r2SCAN meta-GGA run on trigonal Cu₂Ir (space group P-3m1) finished: formation energy per atom = 0.05 eV/atom
r2SCAN meta-GGA run on ZrGe (space group Cmcm) finished: formation energy per atom = -0.86 eV/atom
r2SCAN+rVV10 run on orthorhombic Br₃CdRb (space group Pnma) finished: formation energy per atom = -1.46 eV/atom [experiment: formation enthalpy -727 kJ/mol (by solution calorimetry)]
r2SCAN+rVV10 run on MgCdSi2As4 (space group I-4) finished: formation energy per atom = -0.30 eV/atom
r2SCAN meta-GGA run on orthorhombic S₃Ta₂Te (space group Imm2) finished: formation energy per atom = -0.99 eV/atom
r2SCAN meta-GGA run on CrAu4 (space group I4/m) finished: formation energy per atom = -0.08 eV/atom
r2SCANh run on triclinic Cu₈Hg₃Se₈Si₄Te₈W (space group P1) finished: formation energy per atom = -0.18 eV/atom
r2SCAN meta-GGA run on tetragonal CaMg₁₂ (space group I4/mmm) finished: formation energy per atom = -0.02 eV/atom